r2SCAN gives Hf2TiVO8 in Cm (remark: doubtful) a hole effective mass mh* harmonically averaged over directions of 6.754 m_0.
PBE predicts that CHfSiO6 in P1 (+3% biaxial strain in the (100) plane) has a hole effective mass mh* harmonically averaged over directions of 2.507 m_0.
PBE+D3 gives Na3SbSeS3 in R3m (-2.25% biaxial strain in the (0001) plane) a hole effective mass mh* harmonically averaged over directions of 0.935 m_0.
LDA predicts that Ge2Mo3C3Sn2 in P3m1, no. 156 has a calculated band gap of 0.00 eV.
PBE gives delafossite LaCuO2 in R-3m, no. 166 (+1.5% (0001) biaxial strain, out-of-plane dimension fixed) an elastic strain energy of 5.371 meV/atom and a half-trace of the in-plane stress tensor (compression negative) of 3.015 GPa.
SevenNet-0 (machine-learned potential) predicts that CrSb in F-43m, no. 216 (under 10 GPa pressure) has an average volume per atom of 24.9 Å³/atom. Experimentally, CrSb (P63/mmc) at ambient pressure has a volume of 19.88 Å³/atom (diffraction).
AM05 gives trigonal Se an elastic constant C33 of 82.89 GPa, an elastic constant C44 of 28.78 GPa, a νH of 0.198, an aggregate compressional wave velocity VP of 2.816 km/s, a polycrystalline shear wave velocity of 1.727 km/s and a Debye temperature (elastic) of 190.7 K. Experiment gives it a C33 of 83.6 GPa (single crystal), a C44 of 14.8 GPa (trigonal, single crystal, 298 K), a Poisson's ratio of 0.27 (trigonal, isotropic value calculated from elastic data), a longitudinal speed of sound of 3350 m/s, or 3.35 km/s (293 K) and a Debye temperature of 150 K (hexagonal, low-temperature value). Experiment gives Se (amorphous) a transverse speed of sound of 0.96 km/s (290 K).
PBEsol predicts that a nanosheet of SnPtSe2S2 (biaxially strained in plane by +1.5%) has a conduction band minimum below the vacuum level of 4.74 eV.